Computed values

## δ-H2Y (Fm-3m, #225)
GGA-PBEsol results
second-order elastic constant C44: 70.71 GPa
Poisson's ratio from the Hill-averaged bulk and shear moduli: 0.249
longitudinal sound speed in the polycrystalline material: 5.971 km/s
polycrystalline shear wave velocity: 3.450 km/s
Debye temperature from elastic wave velocities: 506.6 K
experimental value: Debye temperature 537 K

## Mo4FeCoB4 (P4/m), -2% biaxial strain in the (110) plane
r2SCAN+rVV10 results
net spin moment: 0.33 μB/atom

## cubic Fe3Si (Pm-3m, #221)
GGA-PBE results
net spin moment: 1.56 μB/atom
experimental value: Fe3Si (Fm-3m): saturation moment per atom 1.2 μB (saturation magnetization)

## tetragonal Ba2MnReSb4 (I-4m2, #119), -0.75% uniaxial strain along [110]
GGA-PBE results
mean atomic volume: 29.3 Å^3/atom

## trigonal AuCuGe2 (P-3m1, #164), +1% biaxial strain in the (10-10) plane
GGA-PBE results
DOS within ~0.2 eV of EF: 0.362 states/eV per atom
average electron speed at the Fermi level: 9.790 10⁵ m/s
strain energy per atom: 1.064 meV atom⁻¹
mean biaxial stress (tension positive): 1.111 GPa

## trigonal Mo2SSe3 (P-3m1, #164), +1.5% biaxial strain in the (0001) plane
LDA results
mean atomic volume: 19.4 Å^3/atom

## trigonal AsGa3NP (P3m1, #156)
LDA results
formation energy from the elements: -0.25 eV atom⁻¹

## h-BN (P63/mmc, #194), -1% biaxial strain in the (0001) plane
r²SCAN results
calculated direct band gap: 4.245 eV
experimental value: BN (hexagonal (layered), P63/mmc): smallest direct gap 6.42 eV (film, 300 K, photocurrent excitation spectroscopy)